Simulation summary

Compound & Symmetry & Case & Functional & Remark & Result & experiment \\
\hline
GaInPSb & R3m, No. 160 & +3% uniaxial strain along [11-20] & PBEsol & - & a 4.201 Å; cell length c 21.03 Å; density 5.118 g cm⁻³; ⟨d$_{NN}$⟩ 2.543 Å; shortest Ga–neighbor distance in the first coordination shell 2.494 Å; d$_{max}$ from Ga to its first coordination shell 2.649 Å & - \\
VPtSe4 & C2/m & -2.4% biaxial strain in the (100) plane & PBE+D3(BJ) & - & net spin moment 0.19 μB per atom & - \\
MoReS2Te2 & P-6m2 & - & r²SCAN & doubtful: it includes the strain energy of another functional's geometry & formation energy -0.30 eV/atom & - \\
SnHf$_2$O$_6$ & I4/mmm, No. 139 & at 4 GPa & PBE & - & directionally averaged hole effective mass (harmonic mean) 0.868 mₑ & - \\
GeS & - & nanosheet, on the lattice of GeSe & PBEsol & - & electron affinity 3.60 eV & - \\
CdLaLiSb$_2$ & Pmmm, No. 47 & - & PET-OMat-S (machine-learned potential) & - & lowest zone-center optical phonon frequency (negative if imaginary) 22.00 1/cm & - \\
VReS2Se2 & P-6m2 & - & LDA & doubtful & average volume per atom 17.5 A^3/atom & - \\
Mo$_7$Ru & P2/m, No. 10 & - & r²SCAN & - & electronic density of states near the Fermi level (within about 0.2 eV) 0.836 states/eV per atom & - \\
Ta$_2$ScLaO$_8$ & Cm, No. 8 & +1.5% biaxial strain in the (001) plane, other dimensions held & PBEsol & - & ⟨d$_{NN}$⟩ 1.987 Å; shortest Ta–neighbor distance in the first coordination shell 1.833 Å; d$_{max}$ from Ta to its first coordination shell 2.153 Å & - \\
inverse Heusler Mn2CoGe & F-43m & +1% uniaxial strain along [001], other dimensions held & PBEsol & doubtful & net spin moment 0.75 μB per atom & unstrained Mn2CoGe (F-43m): saturation moment per atom = 0.7475 μB (polycrystal, 5 K, SQUID) \\
Ni$_5$Pt$_3$IrFe$_3$ & Pmmm, No. 47 & - & r²SCAN & - & net spin moment 1.28 μB per atom & - \\
Ti$_4$O$_5$ & I4/m, No. 87 & at 3 GPa & PBE & - & average volume per atom 10.1 A^3/atom & - \\
wurtzite SiC & - & - & PBEsol & - & density 3.221 g cm⁻³; ⟨d$_{NN}$⟩ 1.883 Å; a 3.075 Å; cell length c 5.047 Å; shortest Si–X distance (X any atom) 1.883 Å & density = 3.2 g/cm³ (2H wurtzite, single crystal, X-ray density, X-ray diffraction), a = 3.08, c = 5.05 Å (2H (wurtzite)) \\
In$_3$P$_2$As & P3m1, No. 156 & - & LDA & - & average volume per atom 25.5 A^3/atom & - \\
TiKSSe & Pmm2, No. 25 & - & PBE & - & formation energy -1.18 eV/atom & - \\
Ta$_2$LiKO$_6$ & R3, No. 146 & -0.75% biaxial strain in the (0001) plane & HSE06 & - & theoretical E$_g$^dir 4.419 eV & - \\
TaZrHfN$_3$ & P3m1, No. 156 & at 20 GPa & r²SCAN & - & average volume per atom 10.7 A^3/atom & - \\
Y2ScBiO6 & R3 & - & PBEsol0 & - & theoretical E$_g$^dir 4.873 eV & - \\
PtCoFe & Imm2, No. 44 & - & revTPSS & doubtful: it includes the strain energy of another functional's geometry & formation energy -0.08 eV/atom & - \\
Ru3Co2Ni3 & P-4m2 & - & PET-OMat-S (machine-learned potential) & - & formation energy 0.13 eV/atom & - \\
Ge$_3$Si$_7$ & R3m, No. 160 & +1.6% biaxial strain in the (010) plane & PET-OMAD-S (machine-learned potential) & - & strain energy E$_s$ 5.628 meV atom⁻¹; avg. in-plane stress (+ = tension) 2.654 GPa & - \\
SnHfO$_4$ & R$\bar{3}$m, No. 166 & - & PBEsol & - & formation energy -2.58 eV/atom & - \\
In$_3$YN$_4$ & R$\bar{3}$m, No. 166 & - & MACE-MPA-0 (machine-learned potential) & - & formation energy -0.22 eV/atom & - \\
RuSn$_2$Ba$_3$O$_9$ & P$\bar{3}$m1, No. 164 & - & PBEsol & - & formation energy -2.08 eV/atom & - \\
AuCu3-type In$_3$Sc & Pm$\bar{3}$m, No. 221 & -1% biaxial strain in the (111) plane & PBE & doubtful & electronic density of states near the Fermi level (within about 0.2 eV) 0.516 states/eV per atom; ⟨v$_F$⟩ 5.678 10⁵ m/s & - \\
1T-TiSe$_2$ & P$\bar{3}$m1, No. 164 & - & PBE+D3(BJ) & - & bulk resistivity × MFP, basal plane 25.16 10⁻¹⁶ Ω m²; c-axis resistivity scaling figure of merit (ρ$_{0λ}$) 50.20 10⁻¹⁶ Ω m² & - \\
AlIn$_3$P$_2$As$_2$ & Cm, No. 8 & +1% biaxial strain in the (001) plane & PET-OMat-S (machine-learned potential) & - & strain energy E$_s$ 1.637 meV atom⁻¹; avg. in-plane stress (+ = tension) 0.988 GPa & - \\
half-Heusler SnAuLu & - & - & PBE & - & Hill-averaged Poisson ratio 0.290; polycrystalline P-wave velocity 3.553 km s⁻¹; polycrystalline transverse sound velocity 1.933 km s⁻¹; Debye temperature from elastic constants 220.8 K & - \\
Al$_2$Ga & Cmcm, No. 63 & - & r²SCAN & - & average volume per atom 16.2 A^3/atom & - \\
ReCs$_2$Cl$_6$ & Fm$\bar{3}$m, No. 225 & - & PBE & - & net spin moment 0.33 μB per atom & - \\
Al$_4$CuRh & P4/mmm, No. 123 & - & PBE & - & density 4.517 g cm⁻³; ⟨d$_{NN}$⟩ 2.545 Å; a 4.288 Å; cell length c 5.487 Å; avg. NN distance at the Rh site (10 neighbors) 2.584 Å & - \\
Mn$_2$NCl & Pm, No. 6 & - & PBEsol & doubtful: differences from other cells or methods may come from unequal k-meshes, smearings or other settings & maximum site-projected spin moment 2.748 μB & - \\